DFT results

DFT-r2SCAN gives Y2BeC2 (I4/mmm) a calculated density of 4.53 g/cc, an energy relative to competing phases of 0 meV/atom and a DOS(E<sub>F</sub>) of 0.161 per eV per atom. DFT-r2SCAN predicts that BaRhSbF (P4/nmm) (remark: the magnetic order is undecided) has a net magnetic moment μ of 0.08 μB per atom. DFT-r2SCAN gives Ba<sub>3</sub>Sr<sub>15</sub>Ni<sub>2</sub> (R3m) a formation enthalpy of 0.01 eV/atom. r2SCAN+U gives KNiF4 (P4/mmm) a volume of 14.3 Å3/atom. DFT-r2SCAN gives LaLuN<sub>2</sub> (R-3m) a formation enthalpy of -1.71 eV/atom. DFT-r2SCAN gives BiCrO<sub>3</sub> (bismuth chromite) (R3c) a volume of 11.9 Å3/atom. Experiment gives BiCrO3 (C2/c) a volume of 11.79 Å³/atom (130 K, diffraction). r2SCAN+rVV10 gives NiGa<sub>2</sub>Se<sub>4</sub> (P-3m1) a formation enthalpy of -0.61 eV/atom. DFT-r2SCAN predicts that SnTaS<sub>2</sub> (P6<sub>3</sub>/mmc) has a net magnetic moment μ of 0.00 μB per atom. DFT-PBE predicts that U<sub>3</sub>Pt<sub>3</sub>Sn<sub>4</sub> (I-43d) has a formation enthalpy of -0.46 eV/atom. DFT-r2SCAN predicts that ErOF (erbium oxyfluoride) (P4/nmm) has a calculated density of 10.02 g/cc and an energy relative to competing phases of 115 meV/atom. Experimentally, ErOF (phase not stated) has a density of 8.65 g/cm³. PBEsol+DMFT at 600 K, paramagnetic gives VSI (P2<sub>1</sub>/m) (double counting: following, kelvin: 600) a gap in the paramagnetic DMFT spectral function of 0.0 eV, a correlation-induced mass enhancement calculated with DMFT of 4.1, a γ per formula unit (DMFT) of 49.6 mJ/(mol K²), a maximum persistent local moment μ<sub>loc</sub> (one Cartesian component, paramagnetic DMFT) of 1.9 μ_B and a largest unscreened (instantaneous) local moment along one axis within DMFT of 2.38 μ_B. DFT-HSE06 predicts that TiNbF<sub>8</sub> (Cmmm) has a calculated minimum direct band gap of 1.97 eV and a calculated density of 3.42 g/cc.